DFT-r2SCAN gives monoclinic Mo₂NbS₄ (C2/m) a heat of formation of -0.90 eV atom⁻¹. DFT-HSE06 predicts that Y3SnC (Pm-3m) has a heat of formation of -0.80 eV atom⁻¹. In experiments on WP (Pnma), the volume is 14.39 Å³/atom (diffraction). DFT-PBEsol predicts that MnP-type WP (Pnma) has a volume per atom of 14.3 A^3/atom. MACE-MPA-0 (machine-learned potential) predicts that Ti4GaC2O (P-6m2) has a Voigt–Reuss–Hill shear modulus of 87.33 GPa, an E_Hill of 219.8 GPa, a C11 of 293.0 GPa, a C12 of 85.69 GPa, a C13 of 80.82 GPa and a C33 of 286.2 GPa.